Simulation summary

NbFeAs [F-43m, No. 216] was studied in r2SCAN, where its volume equals 15.1 Å³ per atom.

LaInSb [C2/m, No. 12] (spin-paired calculation) was studied in r2SCAN+rVV10, where its volume equals 31.9 Å³ per atom.

CaWO4 [P2/c, No. 13] was studied in r2SCAN, where its volume equals 12.7 Å³ per atom. Experimentally, CaWO4 (I41/a) has a volume of 13.02 Å³/atom (298 K, diffraction).

Ba35GdSnGe15O4 [Pm, No. 6] was studied in r2SCAN, where its volume equals 36.2 Å³ per atom.

Within r2SCAN, omega-FeCu2Al7 is found to have a volume of 14.4 Å³ per atom. As measured, it has a volume of 14.92 Å³/atom (diffraction).

Cs5LiY6Se12 [P321] was studied in r2SCAN+rVV10, where its volume equals 31.6 Å³ per atom.

ordered Mg0.75Zn0.25S [P-43m, No. 215] was studied in r2SCAN, where its volume equals 21.9 Å³ per atom.

BaTmCuS3 [Cmcm, No. 63] was studied in r2SCAN, where its volume equals 22.6 Å³ per atom.

Rb5AgP2 [Immm, No. 71] was studied in r2SCAN, where its volume equals 38.9 Å³ per atom.

Ba9As2Se6 [Cmcm, No. 63] was studied in r2SCANh, where its volume equals 38.2 Å³ per atom.

MnAlSi [C2/c] was studied in r2SCAN, where its volume equals 11.9 Å³ per atom.

Within r2SCAN, Y4Pa3As7 [I4/mmm, No. 139] is found to have a volume of 24.4 Å³ per atom.

CeThO4 [Pmmn] was studied in r2SCAN, where its volume equals 14.0 Å³ per atom.

Within r2SCAN+rVV10, AgGa(CO3)2 [R-3] is found to have a volume of 10.5 Å³ per atom.

Within r2SCAN+rVV10, NaLi13Cu7Sn7 [R3m, No. 160] is found to have a volume of 15.5 Å³ per atom.

Cu2MoO4 [C2/c] was studied in r2SCAN+U, where its volume equals 12.5 Å³ per atom.

Within PBEsol, La2Tm3Ru2 [C2/c, No. 15] is found to have a volume of 25.4 Å³ per atom.

Within HSE06+D3, Cs3LiAg2TeS2 [Cmcm] is found to have a volume of 29.6 Å³ per atom.

WP6O9 [P63/mmc, No. 194] was studied in r2SCAN, where its volume equals 13.0 Å³ per atom.

Within r2SCAN, Be2SnSiAs4 [Pc] is found to have a volume of 20.6 Å³ per atom.

LiGeSeS [C2/m] was studied in r2SCAN+D4, where its volume equals 24.4 Å³ per atom.

PdSc24Te11S24 [Pmmm] was studied in HSEsol, where its volume equals 24.1 Å³ per atom.

orthorhombic LaGaO3 [Pnma] was studied in HSE06, where its volume equals 11.8 Å³ per atom. Measurements on it find a volume of 11.74 Å³/atom (diffraction).

Hf3Zr3Mo4N6S8Br3F3 [P3, No. 143] was studied in r2SCAN, where its volume equals 18.0 Å³ per atom.